Calculated properties

At the r²SCAN+D3(BJ) level, 3R-tungsten disulphide (+2.4% strain applied along the [1-100] axis) (remark: doubtful: two programs disagree under rev-vdW-DF2) shows a c-axis component of the lattice thermal conductivity tensor at 300 K of 3.286 W/m-K. In the lab, unstrained WS2 (P63/mmc) shows a thermal conductivity of 2.9 W/(m K) (along c, 295 K, frequency-domain thermoreflectance).
At the DFT-PBEsol level, SnGeSe4 (space group I-4) (remark: doubtful) shows a c-axis component of the lattice thermal conductivity tensor at 300 K of 1.245 W/m-K.
At the DFT-PBEsol level, Hg5SSe3Te (space group R3m) (remark: doubtful; metallic, and in good metals electrons carry most of the heat; the lattice part leaves out scattering by electrons, so may be too high) shows a c-axis component of the lattice thermal conductivity tensor at 300 K of 0.557 W/m-K.
According to DFT-r2SCAN, CdZn5S3Te3 (space group P3m1) (remark: doubtful: two programs disagree under PBEsol) has a c-axis component of the lattice thermal conductivity tensor at 300 K of 2.179 W/m-K.
According to DFT-r2SCAN, Mg2CdZnS4 (space group I-42m) (remark: doubtful) has a c-axis component of the lattice thermal conductivity tensor at 300 K of 7.937 W/m-K.
At the DFT-r2SCAN level, Zn5S2SeTe2 (space group R3m) (remark: doubtful) shows a c-axis component of the lattice thermal conductivity tensor at 300 K of 5.516 W/m-K.
At the rev-vdW-DF2 level, rhombohedral boron nitride (external pressure of 3 GPa) (remark: doubtful) shows a c-axis component of the lattice thermal conductivity tensor at 300 K of 20.54 W/m-K. In experiments on BN (hexagonal, P63/mmc) at ambient pressure, the thermal conductivity is 1.7 W/(m K) (polycrystal, along c, 298 K, pyrolytic BN, textured).
According to DFT-PBEsol, Mg2Zn3Se5 (space group R3m) (remark: doubtful) has a c-axis component of the lattice thermal conductivity tensor at 300 K of 7.968 W/m-K.